## monoclinic O3 Pb1 S1 (space group P2$_1$/m)
PET-OMat-S (machine-learned potential) results
atomic volume: 15.4 Å³ per atom
experiment: volume = 14.77 Å³/atom (diffraction)

## CrP (space group P63/mmc)
DFT-PBEsol results
atomic volume: 11.9 Å³ per atom
experiment: CrP (Pnma): volume = 12.47 Å³/atom (diffraction)

## orthorhombic Fe1 In1 N1 P1 (space group Pmm2), (001) biaxial strain, ε = +3%
DFT-PBEsol results
atomic volume: 15.5 Å³ per atom

## TaSbS5 (space group I4mm)
DFT-PBEsol results
atomic volume: 33.0 Å³ per atom

## Na2BaNBr (space group P4/mmm)
DFT (r2SCAN) results
atomic volume: 25.5 Å³ per atom

## trigonal Mg1 O2 Zn1 (space group P3m1), -1% [0001] uniaxial strain
rigid-ion Morse (force field) results
atomic volume: 11.8 Å³ per atom

## Pb2MoO5 (space group C2/m), -2% uniaxial strain along [010]
DFT-PBE results
atomic volume: 18.4 Å³ per atom
experiment: unstrained Pb2MoO5 (C2/m): volume = 16.98 Å³/atom (diffraction)

## trigonal Ga3 In1 Se2 Te2 (space group P3m1)
PBEsol+D3(BJ) results
atomic volume: 26.6 Å³ per atom

## natrite (Na$_2$CO$_3$), (001) biaxial strain, ε = -1.2%
MACE-MPA-0 (machine-learned potential) results
atomic volume: 12.1 Å³ per atom
experiment: unstrained Na2CO3 (C2/m): volume = 11.52 Å³/atom (diffraction)

## Co3Pt2Cu3 (space group P4mm)
DFT-PBEsol results
atomic volume: 12.1 Å³ per atom

## orthorhombic Nb1 O4 Sc1 (space group Cmmm)
DFT-PBE results
atomic volume: 12.1 Å³ per atom

## B2 ScAg (space group Pm-3m)
DFT-PBEsol results
atomic volume: 19.4 Å³ per atom
experiment: volume = 19.86 Å³/atom (diffraction)